Simulation summary

formula  symmetry  system  functional  remark  result  experiment
cubic VPt3 intermetallic  Pm-3m, No. 221  -1.5% [001] uniaxial strain  r²SCAN+rVV10  -  volume per atom 15 Å3/atom  unstrained VPt3 (Pm-3m): volume = 14.49 Å³/atom (diffraction)
Ti2Pt2GeSi  R3m  -  r2SCAN meta-GGA  -  lowest optical-branch frequency at the BZ center (negative for an imaginary mode) 91.72 cm⁻¹; lattice thermal conductivity (κxx + κyy + κzz)/3 at 300 K 22.69 W/m·K; 300 K lattice thermal conductivity (LTC) transverse to the c axis 22.86 W/m·K; lattice contribution to the c-axis thermal conductivity at 300 K 22.36 W/m·K; average lattice thermal conductivity of the isotopically pure crystal at 300 K 23.23 W/m·K  -
Ga2Al3O8  C2/m  -1% biaxial strain in the (010) plane  r2SCAN meta-GGA  -  lowest optical-branch frequency at the BZ center (negative for an imaginary mode) 161.5 cm⁻¹  -
monoclinic Ca2Cl3O2  C2/m, No. 12  -2% [100] uniaxial strain  HSE06 hybrid DFT  -  volume per atom 23 Å3/atom  -
tetragonal barium copper gold oxide Ba2CuAuO4  P4/mmm, No. 123  -  PBEsol+D3(BJ)  -  DOS near EF (about ±0.2 eV) 0.726 states/eV per atom; largest single-site spin moment (m_max) 0.000 Bohr magnetons  -
SrCu2Ge  R-3m  -  DFT (PBEsol)  -  c13 20.20 GPa; c33 91.97 GPa; c44 15.87 GPa; isotropically averaged Drude plasma energy 5.043 eV; intraband plasma frequency ωp (E ∥ ab) 5.654 eV; unscreened plasma frequency along c 3.513 eV  -
cubic IrPt intermetallic  Pm-3m, No. 221  -  MACE-MPA-0 (machine-learned potential)  -  enthalpy of formation 0.4 eV/atom  -
hexagonal silver boride Ag3B  P6322, No. 182  -  SCAN  -  DOS near EF (about ±0.2 eV) 0.139 states/eV per atom  -
rhombohedral indium yttrium telluride InYTe2  R3m, No. 160  -  DFT (PBEsol)  -  enthalpy of formation -0.9 eV/atom  -
hexagonal Ti2AuAgAl2 intermetallic  P-6m2, No. 187  -  EAM (force field)  without LO-TO splitting  highest phonon wavenumber at q = 0 (without LO–TO splitting) 269 cm⁻¹  -
trigonal AsBGaSb  P3m1, No. 156  -  DFT (PBEsol)  -  lowest optical-branch frequency at the BZ center (negative for an imaginary mode) 28.52 cm⁻¹  -
cubic IrSbTe  P213, No. 198  -  r2SCAN meta-GGA  -  a-axis lattice constant 6.448 Å; volumetric mass density 10.94 g/cm3; average nearest-neighbor distance 2.667 Å  a = 6.397 Å (pyrite type, 298 K, ordered), density = 11.2 g/cm³ (pyrite type, 298 K, ordered, X-ray density)
B2 MoW  Pm-3m, No. 221  -  EAM (force field)  -  energy relative to the Cmmm phase 11.30 meV atom⁻¹  -
cubic vanadium tungsten germanide V6WGe  Pm-3, No. 200  -  r2SCAN meta-GGA  -  electron-phonon resistivity at 300 K 94 μΩ cm  -
orthorhombic GeO4Zr  C2221, No. 20  -  DFT (PBEsol)  without LO-TO splitting  highest phonon wavenumber at q = 0 (without LO–TO splitting) 993 cm⁻¹  GeO4Zr (I41/a): highest zone-centre phonon = 802 cm⁻¹ (powder, Raman spectroscopy)
monoclinic Ge3Si2Sn  Cm, No. 8  -1% (001) biaxial strain  PET-OMAD-S (machine-learned potential)  without LO-TO splitting  highest phonon wavenumber at q = 0 (without LO–TO splitting) 457 cm⁻¹  -